According to r²SCAN+rVV10 with HSE06 band edges, Sb on the In site in zinc-blende InAs (growth conditions giving the lowest defect formation energy) (remark: further charges may be stable) has a formation energy with Fermi level at valence band top (charge +2) of 0.24 eV and a formation energy with Fermi level at valence band top (charge +1) of 0.66 eV. According to r²SCAN, a configurationally random alloy of Sr0.5Ca0.5SnO3 [Pnma] has a mixing energy of 11.0 meV/atom, an interaction parameter of 0.220 eV per shared site, a density of 5.96 g/cm³ and a volume above Vegard's law of 0.3 %. According to r²SCAN, a (11-21) slab of HfNiGa [P-62m] (outermost layer NiGa, subsurface Hf) has a work function of 4.49 eV. At the HSE06 level, interstitial H in SrMg2As2 [P-3m1] shows a transition level above valence band (+1/-1) of 0.90 eV and a transition level below conduction band (+1/-1) of 1.05 eV. At the r²SCAN+rVV10 level, a (40-1) slab of Nb2PdSe2S4 [C2/m] (outermost layer Se, subsurface S, Nb, S and Pd) shows an outer atoms move out from slab middle (Se) of -0.92 Å. At the r²SCAN level, a (11-2) slab of La(SO4)Cl [P2_1/c] (outermost layer O, subsurface O) shows a filled surface states above valence top of 0.28 eV, an empty surface states below conduction bottom of 0.17 eV and a tensile surface stress averaged over directions of 1.1 N/m. According to r²SCAN with HSE06 band edges, C on O's site in Na2Te2O5 [C2/c] (site 8f at 0.15 0.5 0.25, in the growth that favours it most) (remark: further charges may be stable) has a formation energy with Fermi level at valence band top (charge +4) of -0.47 eV, a formation energy with Fermi level at valence band top (charge +3) of -0.40 eV, a formation energy with Fermi level at valence band top (charge +2) of -0.01 eV, a formation energy with Fermi level at valence band top (charge +1) of 2.71 eV, a formation energy with Fermi level at valence band top (charge 0) of 5.25 eV and a formation energy with Fermi level at valence band top (charge -1) of 8.17 eV. At the r²SCAN+rVV10 with HSE06 band edges level, S on the F site in AgC6F5 [Cmcm] (8g site at (0.24, 0.4, 0.25)) shows a zero phonon line (electron capture at charge 0) of 2.26 eV, a relaxation energy (electron capture at charge 0) of 0.42 eV, an emission peak if radiative (electron capture at charge 0) of 1.83 eV and an emission width at 300 K (electron capture at charge 0) of 0.40 eV. According to r²SCAN with HSE06 band edges, Mg on the La site in pyrochlore La2Hf2O7 has an emission width at 300 K (electron capture at charge 0) of 0.68 eV. At the HSE06 level, a (112) slab of BaSr2AlO4F [I4/mcm] (outermost layer half a plane of Al2F2, subsurface O, from the bulk band edges) shows an electron affinity of -0.46 eV. At the r²SCAN+rVV10 level, Gd3NpO4Br4 [Amm2] shows an energy of formation of -3.14 eV per atom. At the r²SCAN with HSE06 band edges level, Si on P's site in Cu4SnP10 [R3m] (site 9b at 0.17 0.83 0.33, in the growth that favours it most) shows a formation energy with Fermi level at valence band top (charge 0) of 1.65 eV and a formation energy with Fermi level at valence band top (charge -1) of 1.67 eV. According to HSE06, a (10-11) slab of LaGaTeO6 [P-31c] (outermost layer half a plane of La, subsurface O, from the bulk band edges) has an ionization potential of 7.46 eV. According to r²SCAN+rVV10, the neutral In vacancy in Sr3In2P4 [Pnnm] (In-rich) (remark: ends as P on In's site beside a vacancy of P) has a unrelaxed formation energy of 4.39 eV and a change of net moment of 1 μB. According to HSE06, La on Hf's site next to interstitial H in monoclinic HfO2 [P21/c] (remark: the host may rearrange around La_Hf–H_i(+2); the host may rearrange around La_Hf(+1)) has a binding energy (positive if they attract) (La_Hf(+1) + H_i(+1) → La_Hf–H_i(+2)) of 0.10 eV. According to r²SCAN with HSE06 band edges, Ni on the W site in monoclinic Sr2CaWO6 (remark: further charges may be stable) has an emission width at 300 K (electron capture at charge -1) of 0.58 eV. At the r²SCAN+rVV10 level, Sb2AsS2 [C2/m] shows a volume of 24.5 Å³ per atom. As measured, it has a volume of 24.04 Å³/atom (diffraction). According to r²SCAN with HSE06 band edges, Sb on the Ge site in CdGeAsP [Cc] has a transition level above valence band (+1/0) of 1.02 eV and a transition level below conduction band (+1/0) of 0.01 eV. According to r²SCAN+rVV10, a (101) slab of MgGa2SnAs4 [I-42m] (outermost layer Sn, subsurface As, from the bulk band edges) has an electron affinity of 4.31 eV. At the r²SCAN level, vanadium on the Si site paired with P on the C site in 4H-SiC shows a transition level above valence band (+2/+1) of 0.54 eV and a transition level above valence band (+1/0) of 1.26 eV. According to r²SCAN+rVV10 with HSE06 band edges, O vacancy in Te2SO7 [Pmn21] (site 2a at 0 0.06 0.09) (remark: further charges may be stable; The perfect crystal gains by a distortion that a defect or a carrier set off in another calculation, so it is probably unstable at 0 K, and these numbers are for the undistorted form) has a zero phonon line (electron capture at charge +2) of 2.41 eV, a relaxation energy (electron capture at charge +2) of 1.61 eV, a mean phonon energy (electron capture at charge +2) of 43 meV, a lower bound on the Huang Rhys factor (electron capture at charge +2) of 37.3, a classical barrier to nonradiative capture (electron capture at charge +2) of 0.10 eV and an emission peak if radiative (electron capture at charge +2) of 0.80 eV. According to r²SCAN+rVV10, a (100) slab of KAgSe [P4/nmm] (outermost layer half a plane of KAgSe, subsurface KAgSe, from the bulk band edges) has an electron affinity of 3.20 eV. According to r²SCAN+rVV10 with HSE06 band edges, Si on the N site in C12H16CaK2N12O16 [C2/m] (8j site, fractional coordinates 0.1, 0.27, 0.59, in equilibrium with the competing phases the host would decompose into) (remark: further charges may be stable) has a formation energy with Fermi level in mid gap of 8.76 eV. According to r²SCAN+rVV10, a (010) slab of Ge4Te3S [P2/c] (outermost layer Te, subsurface Te and 2 Ge) has an outer atoms move out from slab middle (Te) of 0.07 Å. At the r²SCAN level, a (100) slab of MgZnS2 [Pna2_1] (outermost layer MgZnS2, subsurface MgZnS2, from the bulk band edges) shows an ionization potential of 6.56 eV. At the r²SCAN level, a (110) slab of Gd3Sn7 [Cmmm] (outermost layer half a plane of Sn, subsurface Sn and Gd) shows a work function of 3.96 eV. According to r²SCAN, the neutral Co vacancy in TiCoP [Pnma] (Co-rich) has a defect formation energy of 1.47 eV. According to r²SCAN with HSE06 band edges, F on O's site in BaCO3 [Pmmn] (site 4e at 0.25 0.55 0.63) (remark: further charges may be stable) has a zero phonon line (hole capture at charge 0) of 3.49 eV, a relaxation energy (hole capture at charge 0) of 2.73 eV, a mean phonon energy (hole capture at charge 0) of 66 meV, a lower bound on the Huang Rhys factor (hole capture at charge 0) of 41.4 and a classical barrier to nonradiative capture (hole capture at charge 0) of 0.05 eV. According to r²SCAN, Ga_i diffusion in bulk 2H-MoS2 [P6_3/mmc] (charge state +1) (remark: r2SCAN's barrier changed by -0.12 eV from the smaller supercell to the larger, so it may not be converged in the cell's size) has a migration barrier (within the (0 0 1) plane) of 1.35 eV. According to HSE06, the (110) surface of Ag3Sn2Ge3P6 [I-43m] (ending in 2 Ag over Ge2P3, from the bulk band edges) has an electron affinity of 4.25 eV. According to r²SCAN, a (001) slab of TiRh4In3 [I4/mmm] (outermost layer half a plane of In, subsurface 2 Rh) has a surface energy of 1.47 J/m². At the HSE06 level, H_i diffusion in rutile SnO2 (charge state +1) (remark: this method missed its lab check) shows a migration barrier (along [0 0 1]) of 0.79 eV.